DFT-PBEsol predicts that CaGeO<sub>8</sub>P<sub>2</sub> (No. 15) has a unit-cell parameter a of 15.72 Å, a cell parameter along the b axis of 5.091 Å, a lattice constant c of 7.787 Å, a density of 3.622 g/cc, a mean nearest-neighbour distance of 1.637 Å and a cell angle beta (conventional cell) of 117.0 degrees.
DFT-r2SCAN gives Al<sub>3</sub>AsInSb<sub>3</sub> (No. 156) (-1% (11-20) biaxial strain) a unit-cell parameter a of 4.309 Å, a lattice constant c of 14.18 Å, a density of 4.592 g/cc, a mean nearest-neighbour distance of 2.605 Å, a shortest center-to-vertex distance in the Sb coordination polyhedron of 2.645 Å and a longest center-to-vertex distance in the Sb coordination polyhedron of 2.799 Å.
DFT-r2SCAN predicts that HfPTi (No. 189) ([11-20] axis strained uniaxially by +1%) has a unit-cell parameter a of 6.775 Å, a lattice constant c of 3.608 Å, a density of 8.883 g/cc, a mean nearest-neighbour distance of 2.585 Å, a shortest center-to-vertex distance in the Hf coordination polyhedron of 2.730 Å and a longest center-to-vertex distance in the Hf coordination polyhedron of 3.037 Å.
DFT-HSE06 gives CdHg<sub>2</sub>S<sub>5</sub>Zn<sub>2</sub> (No. 160) (pressure: 4 GPa) a unit-cell parameter a of 3.943 Å, a lattice constant c of 49.29 Å, a density of 6.041 g/cc, a mean nearest-neighbour distance of 2.398 Å, a shortest center-to-vertex distance in the Hg coordination polyhedron of 2.474 Å and a longest center-to-vertex distance in the Hg coordination polyhedron of 2.499 Å.
DFT-r2SCAN predicts that Ge<sub>6</sub>Mo<sub>2</sub>NbSi<sub>2</sub>W (No. 44) has a unit-cell parameter a of 4.678 Å, a cell parameter along the b axis of 9.355 Å, a lattice constant c of 8.184 Å, a density of 8.908 g/cc and a mean nearest-neighbour distance of 2.669 Å.
DFT-r2SCAN gives TiNb2Ru4Al (R-3m) a unit-cell parameter a of 4.368 Å, a lattice constant c of 21.53 Å, a density of 9.314 g/cc and a mean nearest-neighbour distance of 2.669 Å.
rev-vdW-DF2 predicts that NdS3 (Cmcm) (at 1 GPa) has a unit-cell parameter a of 3.737 Å, a cell parameter along the b axis of 22.98 Å, a lattice constant c of 3.737 Å, a density of 4.976 g/cc, a mean nearest-neighbour distance of 2.706 Å and a shortest center-to-vertex distance in the Nd coordination polyhedron of 2.769 Å.
DFT-PBEsol predicts that CoNi<sub>3</sub>Sc<sub>4</sub> (No. 25) has a unit-cell parameter a of 3.326 Å, a cell parameter along the b axis of 4.072 Å, a lattice constant c of 9.341 Å, a density of 5.445 g/cc and a mean nearest-neighbour distance of 2.543 Å.
DFT-r2SCAN predicts that NiWSe4 (P2/c) (+1.5% uniaxial strain along [100]) has a unit-cell parameter a of 5.513 Å, a cell parameter along the b axis of 6.954 Å, a lattice constant c of 6.043 Å, a density of 8.007 g/cc, a mean nearest-neighbour distance of 2.422 Å and a shortest center-to-vertex distance in the Ni coordination polyhedron of 2.404 Å.
HSE06+D3 predicts that F<sub>6</sub>Mo (No. 162) (remark: doubtful: two programs disagree under rev-vdW-DF2) has a unit-cell parameter a of 5.070 Å and a lattice constant c of 4.790 Å.
DFT-PBEsol predicts that RbCaVI2Cl4 (C2) (no spin) has a unit-cell parameter a of 7.034 Å, a cell parameter along the b axis of 11.54 Å, a lattice constant c of 7.336 Å, a density of 3.220 g/cc and a mean nearest-neighbour distance of 2.574 Å.
DFT-PBEsol predicts that Al<sub>5</sub>Fe<sub>4</sub>Ir (No. 123) (-0.8% (001) biaxial strain) has a unit-cell parameter a of 2.860 Å, a lattice constant c of 14.42 Å, a density of 7.747 g/cc, a mean nearest-neighbour distance of 2.472 Å, a shortest center-to-vertex distance in the Al coordination polyhedron of 2.456 Å and a longest center-to-vertex distance in the Al coordination polyhedron of 3.173 Å.
DFT-r2SCAN predicts that In<sub>2</sub>MgTe<sub>4</sub> (No. 97) (pressure: 4 GPa) has a unit-cell parameter a of 7.752 Å, a lattice constant c of 6.912 Å, a density of 6.112 g/cc and a mean nearest-neighbour distance of 2.854 Å. In the lab, In2MgTe4 (β-Cu2HgI4 type, I-42m) at ambient pressure shows a density of 5.39 g/cm³.
DFT-r2SCAN predicts that Ag<sub>3</sub>AsSe<sub>3</sub> (No. 161) (+0.75% (0001) biaxial strain) has a unit-cell parameter a of 11.46 Å, a lattice constant c of 8.858 Å, a density of 6.290 g/cc, a mean nearest-neighbour distance of 2.490 Å, a shortest center-to-vertex distance in the Ag coordination polyhedron of 2.563 Å and a longest center-to-vertex distance in the Ag coordination polyhedron of 2.840 Å. Experiment gives unstrained Ag3AsSe3 (R3c) a = 11.299, c = 8.759 Å (diffraction).
DFT-r2SCAN predicts that As<sub>3</sub>Nb<sub>2</sub>Ta (No. 71) (pressure: 3 GPa) has a unit-cell parameter a of 3.703 Å, a cell parameter along the b axis of 5.199 Å, a lattice constant c of 11.15 Å, a density of 9.154 g/cc, a mean nearest-neighbour distance of 2.570 Å and an average distance from the As site to its 6 nearest neighbors of 2.618 Å.
DFT-PBEsol gives Cr<sub>2</sub>Pd<sub>3</sub>Pt<sub>3</sub> (No. 69) (magnetic ordering: ferromagnetic) a unit-cell parameter a of 7.685 Å, a cell parameter along the b axis of 7.691 Å, a lattice constant c of 7.695 Å, a density of 14.73 g/cc and a mean nearest-neighbour distance of 2.718 Å.
DFT-PBEsol predicts that B<sub>4</sub>PuRu (No. 65) ([010] axis strained uniaxially by +2%) (remark: not the ground state) has a unit-cell parameter a of 7.307 Å, a cell parameter along the b axis of 9.558 Å, a lattice constant c of 3.450 Å, a density of 10.71 g/cc, a mean nearest-neighbour distance of 1.985 Å and a shortest center-to-vertex distance in the B coordination polyhedron of 1.749 Å.
DFT-PBEsol predicts that Fe<sub>3</sub>Ni<sub>2</sub>Pd<sub>2</sub>Pt (No. 38) (+0.5% (010) biaxial strain) has a unit-cell parameter a of 2.644 Å, a cell parameter along the b axis of 14.68 Å, a lattice constant c of 5.218 Å, a density of 11.36 g/cc, a mean nearest-neighbour distance of 2.512 Å and a shortest center-to-vertex distance in the Fe coordination polyhedron of 2.452 Å.
DFT-r2SCAN gives Mg2Y3Sn (P-3m1) (-1.2% biaxial strain in the (0001) plane) a unit-cell parameter a of 5.256 Å, a lattice constant c of 6.563 Å, a density of 4.589 g/cc, a mean nearest-neighbour distance of 3.178 Å, a shortest center-to-vertex distance in the Y coordination polyhedron of 3.171 Å and a longest center-to-vertex distance in the Y coordination polyhedron of 3.768 Å.
DFT-r2SCAN gives MnRhZr<sub>2</sub> (No. 65) a unit-cell parameter a of 6.445 Å, a cell parameter along the b axis of 12.83 Å, a lattice constant c of 3.257 Å, a density of 8.395 g/cc and a mean nearest-neighbour distance of 2.773 Å.
HSE06+D3 gives HOF (P212121) a unit-cell parameter a of 4.152 Å, a cell parameter along the b axis of 4.799 Å, a lattice constant c of 6.061 Å, a density of 1.980 g/cc and a mean nearest-neighbour distance of 1.134 Å.
DFT-r2SCAN predicts that Al<sub>3</sub>Mo<sub>2</sub> (No. 139) (pressure: 6 GPa) has a unit-cell parameter a of 3.280 Å, a lattice constant c of 13.68 Å, a density of 6.159 g/cc, a mean nearest-neighbour distance of 2.625 Å, a shortest center-to-vertex distance in the Mo coordination polyhedron of 2.550 Å and a longest center-to-vertex distance in the Mo coordination polyhedron of 2.873 Å.
DFT-r2SCAN predicts that Ag<sub>12</sub>CuIn<sub>3</sub> (No. 123) has a unit-cell parameter a of 4.151 Å, a lattice constant c of 16.48 Å, a density of 9.953 g/cc and a mean nearest-neighbour distance of 2.886 Å.
DFT-r2SCAN predicts that BaCu<sub>2</sub>InSSe<sub>3</sub> (No. 8) ([010] axis strained uniaxially by -1.5%) has a unit-cell parameter a of 8.597 Å, a cell parameter along the b axis of 9.480 Å, a lattice constant c of 6.444 Å, a density of 5.476 g/cc, a mean nearest-neighbour distance of 2.542 Å and a shortest center-to-vertex distance in the Ba coordination polyhedron of 3.179 Å.
DFT-PBEsol gives CoNiPt (No. 156) (+1.5% (11-20) biaxial strain) a unit-cell parameter a of 2.646 Å, a lattice constant c of 6.286 Å, a density of 13.80 g/cc, a mean nearest-neighbour distance of 2.491 Å, a shortest center-to-vertex distance in the Ni coordination polyhedron of 2.437 Å and a longest center-to-vertex distance in the Ni coordination polyhedron of 2.693 Å.
DFT-HSE06 gives Al<sub>2</sub>Li<sub>2</sub>S<sub>3</sub>Se (No. 1) a unit-cell parameter a of 5.612 Å, a cell parameter along the b axis of 5.673 Å, a lattice constant c of 6.491 Å, a density of 2.455 g/cc and a mean nearest-neighbour distance of 2.319 Å.
DFT-r2SCAN predicts that CrPRu (No. 62) (+2.4% (001) biaxial strain) has a unit-cell parameter a of 6.324 Å, a cell parameter along the b axis of 3.864 Å, a lattice constant c of 6.791 Å, a density of 7.366 g/cc, a mean nearest-neighbour distance of 2.377 Å and a shortest center-to-vertex distance in the Cr coordination polyhedron of 2.538 Å.
DFT-r2SCAN gives HfO<sub>8</sub>Ti<sub>2</sub>Zr (No. 8) (-1.6% (001) biaxial strain) a unit-cell parameter a of 10.68 Å, a cell parameter along the b axis of 3.863 Å, a lattice constant c of 7.789 Å, a density of 5.396 g/cc, a mean nearest-neighbour distance of 1.956 Å and a shortest center-to-vertex distance in the Zr coordination polyhedron of 2.002 Å.
DFT-r2SCAN predicts that VSn (I4/mmm) has a unit-cell parameter a of 3.198 Å, a lattice constant c of 14.91 Å, a density of 7.393 g/cc and a mean nearest-neighbour distance of 2.689 Å.
DFT-HSE06 predicts that AlHf2NbO8 (I-4m2) (-2.4% biaxial strain in the (001) plane) has a unit-cell parameter a of 6.541 Å, a lattice constant c of 6.492 Å, a density of 7.233 g/cc, a mean nearest-neighbour distance of 1.823 Å, a shortest center-to-vertex distance in the O coordination polyhedron of 1.753 Å and a longest center-to-vertex distance in the O coordination polyhedron of 1.805 Å.
DFT-PBEsol gives Ag<sub>2</sub>Se<sub>2</sub>SnTe (No. 36) (pressure: 0.5 GPa) a unit-cell parameter a of 12.69 Å, a cell parameter along the b axis of 7.492 Å, a lattice constant c of 7.168 Å, a density of 6.042 g/cc and a mean nearest-neighbour distance of 2.585 Å.
DFT-HSE06 predicts that Sr2CaPBi (P4/mmm) has a unit-cell parameter a of 5.752 Å, a lattice constant c of 5.427 Å, a density of 4.210 g/cc, a mean nearest-neighbour distance of 3.027 Å, a shortest center-to-vertex distance in the Ca coordination polyhedron of 2.713 Å and a longest center-to-vertex distance in the Ca coordination polyhedron of 2.713 Å.